Calculated properties

At the DFT-LDA level, CaRu2ZrO6 [R32] (at 10 GPa) shows a density of states N(E) averaged over approximately E_F ± 0.2 eV of 0.714 states/eV per atom and a largest local magnetic moment (spin contribution) of 0.000 μ_B.
At the DFT (PBE) level, Ga3AlPAs3 [Cm, #8] shows an E_f of -0.40 eV per atom.
At the MACE-MPA-0 (machine-learned potential) level, Te2SnO6 [P21/c, #14] (remark: without LO-TO splitting) shows a top zone-centre optical mode of 730 cm-1.
According to DFT (PBE), NbTaV2O8 [Pm, #6] has a lattice parameter a of 4.726 Å, a unit-cell parameter b of 3.035 Å, a c-axis length of 9.473 Å, a mass density of 6.156 g cm⁻³, a mean nearest-neighbor separation of 1.930 Å and a conventional-cell β of 90.48 degrees.
At the r2SCAN+rVV10 level, Cr3GaP [P-421m, #113] shows a density of states N(E) averaged over approximately E_F ± 0.2 eV of 0.322 states/eV per atom.
At the PW91 level, ZrVSe4 [Pc, #7] (+1.6% (001) biaxial strain) shows a net spin moment of 0.18 Bohr magnetons per atom.
At the PBE+D3(BJ) level, MgH4ZnO4 [P2/m, #10] (-2.4% (100) biaxial strain) (remark: doubtful) shows a d_min(H–first shell) of 0.972 Å.
According to DFT (r2SCAN), In2Ga2P3As [Pm, #6] has an E_f of -0.41 eV per atom.
At the BLYP level, ZrMn4Al8 [I4/mmm, #139] shows an E_f of -0.36 eV per atom.
According to DFT (PBEsol), In2GaAlSb4 [P3m1] has a volume of 31.7 Å³/atom.
At the DFT (r2SCAN) level, Pb3CdSe4 [C2/m] (+3% biaxial strain in the (100) plane, other dimensions held) shows a mean nearest-neighbor separation of 2.962 Å, a d_min(Se–first shell) of 2.897 Å and a distance from selenium to the furthest atom in its first coordination sphere of 3.385 Å.
According to PBE+D3(BJ), TeCrO6 [Pm] (on the lattice of WCrO6) has a mean nearest-neighbor separation of 1.731 Å and a mean distance between the tellurium site and the 4 closest atoms of 1.915 Å.
According to DFT-LDA, zinc-blende InP [F-43m] (-1.5% biaxial strain in the (001) plane) has a volume of 24.6 Å³/atom. In experiments on unstrained InP (F-43m), the volume is 25.41 Å³/atom (diffraction).
At the DFT (PBE) level, Ca3Ag3P2Sb [P-6, #174] shows a lowest optical phonon frequency at Γ (imaginary shown as negative) of 60.78 cm-1.
According to BLYP, ε-In2S3 (+1.6% (0001) biaxial strain) (remark: without LO-TO splitting) has a top zone-centre optical mode of 285 cm-1. As measured, unstrained In2S3 (tetragonal defect spinel, I41/amd) has a highest zone-centre phonon of 367 cm⁻¹ (Raman scattering).
According to DFT (PBE), Ba2TiRuO6 [P4/mmm, #123] (P = 6 GPa) has a density of states N(E) averaged over approximately E_F ± 0.2 eV of 0.368 states/eV per atom and a spin polarization near E_F of 17.24 %.
According to revPBE+D3(BJ), Ge2SiC [P-4m2, #115] (+2% (001) biaxial strain, out-of-plane dimension fixed) has a density of states N(E) averaged over approximately E_F ± 0.2 eV of 0.043 states/eV per atom, an elastic strain energy of 9.396 meV per atom and a mean in-plane normal stress in the tension-positive convention of 4.409 GPa.
At the HSE06@PBE level, CsKPtCl3Br3 [R3m, #160] shows a calculated energy band gap of 2.75 eV.
At the MACE-MPA-0 (machine-learned potential) level, hexagonal Ni2In [P63/mmc, #194] (P = 4 GPa) shows a volume of 13.7 Å³/atom. When Ni2In (P63/mmc) at ambient pressure is measured, the volume is 13.56 Å³/atom (diffraction).
At the DFT (PBE) level, IrCo2 [P3m1, #156] (-1% (0001) biaxial strain) shows a volume of 12.2 Å³/atom.
According to DFT (PBEsol), a sheet of GaS has a valence band maximum below the vacuum level of 6.25 eV.
According to PET-OMAD-S (machine-learned potential), SiGe7 [P3m1, #156] has an E_f of 0.01 eV per atom.
At the LDA (VWN) level, rocksalt MgTe (+2% [111] uniaxial strain, lateral dimensions fixed) shows a calculated lowest direct bandgap of 2.035 eV. As measured, unstrained MgTe (zincblende, F-43m) has a band gap of 3.4 eV (direct, low temperature).
At the PBEsol+D3 level, Cd5Se2Te3 [R3m] (+3.38% shear strain between [1-100] and [11-20]) shows an elastic strain energy of 1.344 meV per atom and a shearing stress of 0.464 GPa.
According to DFT (PBEsol), InGa2As3 [Imm2] (at 1 GPa) has a lattice parameter a of 4.076 Å, a unit-cell parameter b of 12.23 Å, a c-axis length of 5.777 Å, a mass density of 5.522 g cm⁻³, a mean nearest-neighbor separation of 2.464 Å and a d_min(Ga–first shell) of 2.437 Å.
At the PBE+U level, Eu2GeSe4 [P21, #4] shows a lattice parameter a of 7.040 Å, a unit-cell parameter b of 7.259 Å, a c-axis length of 8.456 Å and a conventional-cell β of 107.9 degrees. Measurements on it find a = 6.964, b = 7.055, c = 8.4 Å (single crystal, 295 K, single-crystal X-ray diffraction, on the paper's own axes).
At the DFT (PBEsol) level, Y2SSe2 [P-6m2] (-1% biaxial strain in the (0001) plane) shows a lowest optical phonon frequency at Γ (imaginary shown as negative) of -92.39 cm-1 and a relative permittivity ε_r (electronic contribution, averaged over directions) of 6.505.
According to DFT (PBEsol), AgSbS2 [R3m] (remark: without LO-TO splitting) has a top zone-centre optical mode of 324 cm-1.
According to DFT (PBEsol), Ta2Nb3C2N3 [Amm2] (+3.6% biaxial strain in the (001) plane) has a density of states N(E) averaged over approximately E_F ± 0.2 eV of 0.517 states/eV per atom, an elastic strain energy of 58.49 meV per atom and a mean in-plane normal stress in the tension-positive convention of 22.76 GPa.
At the DFT (r2SCAN) level, InGaAlP3 [Imm2] (remark: doubtful) shows a CBM effective mass of 0.37 m0.
According to MACE-MPA-0+D3(BJ) (machine-learned potential), KYPb2O6 [I-42m, #121] has an E_f of -1.79 eV per atom.
According to DFT (PBEsol), CuAlGeSe4 [I-4, #82] has a lattice parameter a of 5.465 Å, a c-axis length of 10.65 Å, a mass density of 5.003 g cm⁻³, a mean nearest-neighbor separation of 2.403 Å, a d_min(Ge–first shell) of 2.400 Å and a distance from germanium to the furthest atom in its first coordination sphere of 2.400 Å. When it is measured, a = 5.565, c = 10.682 Å (295 K, powder X-ray diffraction). When CuAlGeSe4 (tetragonal) is measured, the density is 4.75 g/cm³.